First-principles data

monoclinic NaSbS2 (C2/m, No. 12) by HSE06+D3 -> computed direct band gap 0.64 eV, computed band-gap energy (incl. SOC) 0.62 eV, mass density 4.01 g cm⁻³, energy relative to competing phases 19 meV per atom [experiment: NaSbS2 (C2/c): optical gap 1.73 eV (at room temperature, by diffuse reflectance, on a powder); NaSbS2 (alloy, Fm-3m): smallest direct gap 2.0 eV (film, optical absorption); NaSbS2 (β, NaCl type, high-temperature modification, Fm-3m): density 3.54 g/cm³ (directly measured, not X-ray density)]
rhombohedral InZnAsSe (R3m, No. 160) by HSE -> computed direct band gap 0.95 eV, computed band-gap energy (incl. SOC) 0.82 eV, mass density 5.32 g cm⁻³, energy relative to competing phases 46 meV per atom
cubic MnNa6Cl8 (Fm-3m, No. 225) by HSE -> computed direct band gap 5.41 eV
trigonal Zn2MgN2 (P-3m1, No. 164) by HSE -> computed direct band gap 1.45 eV
Sc2Ti2O7 (C2/m) by PBE0 -> computed direct band gap 6.43 eV, mass density 3.45 g cm⁻³, energy relative to competing phases 0 meV per atom
tetragonal ordered Mg0.5Cd0.5Se (P-4m2, No. 115) by HSE -> computed direct band gap 2.49 eV
rhombohedral CrMgF6 (R-3, No. 148) by HSE -> computed direct band gap 3.29 eV
spinel CdLu2S4 by HSE -> computed direct band gap 2.15 eV, computed band-gap energy (incl. SOC) 2.10 eV [experiment: band gap 2.5 eV (powder, 300 K, optical)]
CsDyO2 (P63/mmc) by HSE (remark: 4f levels left out) -> computed direct band gap 4.43 eV
tetragonal ordered InAs0.5P0.5 (P-4m2, No. 115) by HSE -> computed direct band gap 0.89 eV
tetragonal MnZnTe2 (P-4m2, No. 115) by HSE -> computed direct band gap 2.60 eV, computed band-gap energy (incl. SOC) 2.40 eV [experiment: MnZnTe2 (alloy, F-43m): optical gap 2.0 eV (UV-vis-NIR absorption edge)]
NaGe2N3 (Cmc21) by HSE -> computed direct band gap 4.17 eV, mass density 4.79 g cm⁻³, energy relative to competing phases -143 meV per atom